AuAgNi2In in R3m by GGA-PBEsol → D(E) averaged from about 0.2 eV below to about 0.2 eV above E_F 0.893 states/eV per atom
monoclinic C10H4Br2N4S4 in P21/c, No. 14, 4 GPa by rVV10 → calculated E_g 1.14 eV
monoclinic In4Al2NSb5 in Pm, No. 6 by r²SCAN → atomic volume 29.3 Å^3/atom
TiMnO3-II, 10 GPa by GGA-PBEsol → highest spin moment of any atom 3.941 μB [experiment: TiMnO3 (R3c) at ambient pressure: ordered moment 3.9 μB (for Mn, 2 K, neutron diffraction)]
CaO, (110) in-plane biaxial strain of -3.6%, no out-of-plane cell relaxation by GGA-PBEsol → orientationally averaged effective hole mass (harmonic average) 0.810 m_e, strain energy per atom 35.43 meV atom⁻¹, mean in-plane stress σ_∥ (positive = tensile) -12.19 GPa
orthorhombic Ca2ScBiSn2O9 in Cmmm, No. 65 by r²SCAN → formation enthalpy -2.35 eV atom⁻¹
monoclinic Hf3PtS2Se6 in P2/m, No. 10, uniaxial [010] strain of +0.5% by HSE06+D3 → cell parameter a 6.294 angstrom, length of lattice vector b 3.699 angstrom, unit-cell parameter c 12.37 angstrom, mass density 7.318 g/cm³, average nearest-neighbor distance ⟨d_NN⟩ 2.562 angstrom, shortest bond length from Pt to its first coordination sphere 2.417 angstrom
orthorhombic TaAu3 in Pmmn, No. 59 by vdW-DF2 → D(E) averaged from about 0.2 eV below to about 0.2 eV above E_F 0.439 states/eV per atom
monoclinic C13H10N4O5 in C2, No. 5, +1.5% (010) biaxial strain by HSE06+D3 → cell parameter a 21.10 angstrom, length of lattice vector b 4.633 angstrom, unit-cell parameter c 6.823 angstrom, mass density 1.564 g/cm³, average nearest-neighbor distance ⟨d_NN⟩ 1.148 angstrom, shortest bond length from C to its first coordination sphere 1.079 angstrom [experiment: C13H10N4O5 (C2): a = 20.95, b = 4.712, c = 6.715 Å (single crystal, single-crystal X-ray diffraction, on the paper's own axes)]
RbNaCu2H4 in F-43m by LDA → formation enthalpy -0.14 eV atom⁻¹
triclinic C6H14P4O4Te2 in P-1, No. 2 by HSE06+D3(BJ) → effective mass of electrons 0.70 m_e
trigonal CaSnSeO6 in P312, No. 149 by SevenNet-l3i5 (machine-learned potential) → single-crystal elastic constant C44 35.65 GPa, Voigt-Reuss-Hill Poisson ratio ν_VRH 0.302, v_L (polycrystal) 5.842 km/s, transverse acoustic velocity v_T in polycrystalline form 3.110 km/s, Debye characteristic temperature from elastic data 437.4 K